Calculated properties

| formula | symmetry | case | theory | result | measured |
|---|---|---|---|---|---|
| delafossite ScCuO2 | R-3m | biaxial ε∥ = +0.5%, (11-20) plane | HSE06 | calculated minimum direct band gap 3.689 eV; strain energy per atom 0.675 meV atom⁻¹; ⟨σ∥⟩ (tension positive) 1.682 GPa | unstrained ScCuO2 (3-layer polytype, R-3m): optical gap = 3.88 eV (powder, UV-vis absorption spectra) |
| Cu5InTe | P4/mmm | - | optB86b-vdW | average volume per atom 16.0 A^3/atom | - |
| InGaZnO4 | R3m | -1% [0001] uniaxial strain | r2SCAN | calculated energy gap 1.80 eV | unstrained InGaZnO4 (R-3m): band gap = 3.27 eV (powder, optical gap) |
| BaAu2O4 | I41/a | +1.2% [001] uniaxial strain | r2SCAN+D3(BJ)-ATM | average volume per atom 15.3 A^3/atom | unstrained BaAu2O4 (I41/a): volume = 15.14 Å³/atom (diffraction) |